DFT results

| Crystal | Space group | System | Functional | Result | experiment |
|---|---|---|---|---|---|
| NbCo3P2 (niobium cobalt phosphide) | No. 6 | - | r²SCAN+rVV10 | average volume per atom 12 Å³ per atom | - |
| Cu3SiO3 | No. 1 | - | r2SCAN | largest atomic magnetic moment 0.60 μ_B; spontaneous magnetization 0.01 T; Fermi-level spin polarization magnitude 12 %; min(E_non-FM) − EFM -54 meV per magnetic atom | - |
| NaOsSiO5 | No. 15 | (20-1) face | r2SCAN | specific surface energy 1.5 J/m² | - |
| TcMn2B (technetium manganese boride) | No. 62 | - | r2SCAN | bulk elastic modulus 177 GPa | - |
| MnRu2O6 (manganese ruthenium oxide) | No. 136 | - | r2SCAN | average volume per atom 10 Å³ per atom | - |
| Al3SbTe3 | No. 160 | - | HSE06 | computed min. direct gap 1.43 eV | - |
| CdZnS2 | Pmn21 | (100) surface | r2SCAN | ionization energy 6.3 eV | - |
| ErO(SeH) | P4/nmm | - | r²SCAN+rVV10 | average volume per atom 16 Å³ per atom | - |
| intermetallic Y2NiIr | No. 11 | (20-1) face, spin polarization neglected | r2SCAN | specific surface energy 1.2 J/m² | - |
| ErFe4Ge2 (erbium iron germanide) | No. 136 | - | r2SCAN | formation energy per atom -0.3 eV/atom | - |
| (O2)Te16O32F30 | No. 1 | - | HSE06 | computed min. direct gap 2.78 eV; mass per unit volume 3.65 g/cm^3; decomposition energy (negative if stable) 7 meV/atom | - |
| CuRh2O4 | I41/amd | element: Rh | PBEsol+U+V (U and V by linear response) | maximum local magnetic moment (PBEsol+U+V) 0.74 μ_B | - |
| Ga(HF2)F2 | No. 14 | - | r²SCAN+rVV10 | average volume per atom 11 Å³ per atom | - |
| In2TeSe5 | P1 | - | r²SCAN+rVV10 | mass per unit volume 5.49 g/cm^3; decomposition energy (negative if stable) 53 meV/atom; atomisation energy per atom 3.04 eV/atom | - |
| chlorine cyanide | No. 59 | - | r²SCAN+rVV10 | average volume per atom 19 Å³ per atom | volume = 21.63 Å³/atom (diffraction) |
| ordered Cs0.8Rb0.2Au | No. 63 | - | r2SCAN | average volume per atom 39 Å³ per atom | - |